According to rigid-ion Morse (force field), Mg2Sc3AlO8 (space group R-3m) has a bulk modulus of 169 GPa.

According to r2SCAN meta-GGA, LiGaSTe (space group Cc, #9) has a bulk modulus of 37 GPa.

At the PET-OMAD-S (machine-learned potential) level, K4Cu2AsSb (space group Amm2, #38) shows a bulk modulus of 20 GPa.

At the SevenNet-0 (machine-learned potential) level, CaCoAgSi2 (space group I-4m2, #119) shows a bulk modulus of 88 GPa.

According to PET-OMat-S (machine-learned potential), CoPdNi4 (space group Pm) has a bulk modulus of 190 GPa.

According to r2SCAN meta-GGA, MgZrCoRh (space group P-42m, #111) has a bulk modulus of 146 GPa.

At the PET-OMAD-S (machine-learned potential) level, MgCdCu3Sn (space group P6_3mc, #186) (on the lattice of MgCdCu3Ga) shows a bulk modulus of 152 GPa.

According to r2SCAN meta-GGA, La2Pd6In (space group P-3m1) has a bulk modulus of 104 GPa.

According to PET-OMAD-S (machine-learned potential), WMg6 (space group Fm-3m, #225) has a bulk modulus of 55 GPa.

According to MACE-MPA-0 (machine-learned potential), VRhCoPt (space group Pmmm, #47) has a bulk modulus of 249 GPa.

According to SevenNet-0 (machine-learned potential), Ba2HfGeO6 (space group P4/mmm) has a bulk modulus of 156 GPa.

According to PET-OMat-S (machine-learned potential), RhCuAl4 (space group C2/m) has a bulk modulus of 125 GPa.

According to DFT (PBEsol), Nb2WHfO8 (space group Cmmm) has a bulk modulus of 252 GPa.

At the r2SCAN+rVV10 level, Ca2MnI6 (space group P-31m, #162) shows a bulk modulus of 14 GPa.

According to DFT (PBEsol), MoSe2 (space group Pa-3) has a bulk modulus of 108 GPa. Experimentally, MoSe2 (2H, P63/mmc) has a bulk modulus of 45.7 GPa (high-pressure X-ray diffraction).

According to PET-OMat-S (machine-learned potential), IrNi2Ge4 (space group R-3m) has a bulk modulus of 131 GPa.

According to DFT (PBEsol), hexagonal plutonium(III) oxide has a bulk modulus of 153 GPa.

At the MACE-MPA-0 (machine-learned potential) level, CuFe2Si (space group Fm-3m) shows a bulk modulus of 186 GPa.

At the MACE-MPA-0 (machine-learned potential) level, La2CoCuSi4 (space group Amm2, #38) shows a bulk modulus of 91 GPa.

At the PET-OMat-S (machine-learned potential) level, Zr2Ti2W3N7 (space group R3m, #160) shows a bulk modulus of 285 GPa.

At the PET-OMat-S (machine-learned potential) level, TiNb4N5 (space group C2/m, #12) shows a bulk modulus of 273 GPa.

According to SevenNet-0 (machine-learned potential), Na2Zn7Al (space group P-4m2, #115) has a bulk modulus of 42 GPa.

According to optB86b-vdW, palladium silicide (Pd2Si) (space group Fm-3m, #225) has a bulk modulus of 169 GPa.

At the DFT (PBEsol) level, HfFeBC (space group P4/nmm, #129) (remark: not the ground state) shows a bulk modulus of 251 GPa.

At the PET-OMat-S (machine-learned potential) level, MnNi7 (space group P-6m2, #187) shows a bulk modulus of 178 GPa.

According to MACE-MPA-0 (machine-learned potential), Ni3CuAl4 (space group P2/m, #10) has a bulk modulus of 147 GPa.

At the MACE-MPA-0 (machine-learned potential) level, Co2CuAl (space group P4/mmm) shows a bulk modulus of 157 GPa.

At the DFT (PBEsol) level, Li2NiIn (space group F-43m, #216) shows a bulk modulus of 64 GPa.

At the MACE-MPA-0 (machine-learned potential) level, TiFe2Cd (space group P4/mmm, #123) shows a bulk modulus of 125 GPa.

According to DFT (PBEsol), Al13C2 (space group R-3m, #166) has a bulk modulus of 70 GPa.

According to MACE-MPA-0 (machine-learned potential), Ga2CuAgO4 (space group P-6m2, #187) has a bulk modulus of 134 GPa.

At the PET-OMAD-S (machine-learned potential) level, KSnS2 (space group R-3m, #166) shows a bulk modulus of 39 GPa.